LDA run on BaGa3Pt (#107) finished: formation enthalpy = -0.67 eV/atom
PBEsol run on Ni3Al2Bi (P-6m2) finished: formation enthalpy = -0.26 eV/atom
LDA run on PPtSr2 (#38) finished: formation enthalpy = -0.96 eV/atom
HSE06 run on Mg2HgZn2S5 (R3m) finished: formation enthalpy = -1.05 eV/atom
LDA run on GaMgS4Sc (#74) (remark: doubtful: it includes the strain energy of another functional's geometry) finished: formation enthalpy = -1.44 eV/atom
r2SCAN+rVV10 run on SSe2Sn2Te (#156) finished: formation enthalpy = -0.37 eV/atom
r2SCAN run on In2Ga2AlAs5 (I-4m2) finished: formation enthalpy = -0.45 eV/atom
PBEsol run on Al9LaSr2 (#166) finished: formation enthalpy = -0.29 eV/atom
RPA@r2SCAN run on GaLiO2 (#166) finished: formation enthalpy = -2.03 eV/atom
r2SCAN run on Ag2GaGeInO6 (#5) finished: formation enthalpy = -1.39 eV/atom
WC run on Ba2S3 (Cmc21) finished: formation enthalpy = -1.65 eV/atom
PBEsol run on CoZr2 (#140) finished: formation enthalpy = -0.29 eV/atom [lab value: formation enthalpy -79.3 kJ/mol (by direct synthesis calorimetry)]
vdW-DF2 run on B2O4Pt (#15) finished: formation enthalpy = -1.76 eV/atom
PBEsol run on BiGaPTl (#9) finished: formation enthalpy = 0.06 eV/atom
HSE06 run on Mn2Ge2STe3 (R3m) (remark: not the ground state) finished: formation enthalpy = -0.38 eV/atom
r2SCAN run on C2Hf2Ti (#166) finished: formation enthalpy = -0.88 eV/atom
MACE-MPA-0 (machine-learned potential) run on InLaLi2O4 (#121) finished: formation enthalpy = -2.37 eV/atom
r2SCAN run on LaNO2Sc2 (#164) finished: formation enthalpy = -2.85 eV/atom
LDA run on MnSn2 (#140) finished: formation enthalpy = 0.08 eV/atom [lab value: formation enthalpy -27.4 kJ/mol (tetragonal, 298 K)]
r2SCAN+SOC run on Mo5TaV2 (#139) finished: formation enthalpy = -0.12 eV/atom
MACE-MPA-0 (machine-learned potential) run on BaSrPd2As2 (P-3m1) finished: formation enthalpy = -0.96 eV/atom
MACE-MPA-0 (machine-learned potential) run on Ba4CdSn4Zn3 (#44) finished: formation enthalpy = -0.52 eV/atom
r2SCAN+SOC run on Ag4AuIn (#156) finished: formation enthalpy = 0.02 eV/atom
SevenNet-l3i5 (machine-learned potential) run on Cs2O5SSe (#1) finished: formation enthalpy = -1.41 eV/atom